Crystal & Symmetry & System & Theory & Remark & Result & experiment \\
\hline
Nb2TiVO8 (niobium titanium vanadium oxide) & Cm, monoclinic & - & PBEsol & - & net spin moment 0.2 μB/atom & - \\
Ni2RuCoZr2Si4 & C222, orthorhombic & - & PET-OMat-S (machine-learned potential) & - & formation energy -0.8 eV per atom & - \\
ordered Ge0.5Si2.5N4 & Pm, monoclinic & +2.25% biaxial strain in the (001) plane, other dimensions held & HSE06@PBE & - & calculated direct gap E_g,dir 5.385 eV & - \\
HfZrCrN3 & P3m1 & -0.75% uniaxial strain along [1-100] & PBEsol & - & DOS near E_F (about ±0.4 eV) 0.305 states/eV per atom; largest atomic spin magnetic moment 1.964 Bohr magnetons; strain energy E_s 0.867 meV per atom; tension-positive uniaxial stress -3.135 GPa & - \\
SrAu2 intermetallic & P6/mmm, hexagonal & -0.5% biaxial strain in the (0001) plane & r2SCAN & - & V/N 25 Å^3/atom & unstrained SrAu2 (Imma): volume = 24.15 Å³/atom (diffraction) \\
BaSrHgAs2 (barium strontium mercury arsenide) & P3m1, trigonal & - & PBE & without LO-TO splitting & top zone-centre optical mode 142 1/cm & - \\
MoSTe & R3m, rhombohedral & +3.6% biaxial strain in the (0001) plane & HSE06@PBE & - & calculated band-gap energy 0.6 eV & - \\
GaNaSeTe & R3m, rhombohedral & - & PBE+D3(BJ) & doubtful & V/N 30 Å^3/atom & - \\
CoLu2Si4O12 & C2/m, monoclinic & - & r2SCAN & - & largest atomic spin magnetic moment 2.730 Bohr magnetons & - \\
Hf2GeSiO8 & I-4, tetragonal & +1.5% biaxial strain in the (110) plane & PBE & - & direction-averaged in-plane stress σ_ip (positive for tension) 5.343 GPa & - \\
TaGaF5 (tantalum gallium fluoride) & Immm, orthorhombic & - & PBE+D3(BJ) & - & DOS near E_F (about ±0.2 eV) 0.672 states/eV per atom & - \\
ordered Ge1.5Si0.5C & P3m1, trigonal & - & GFN1-xTB (tight binding) & - & C33 53.20 GPa; C44 1.22 GPa & - \\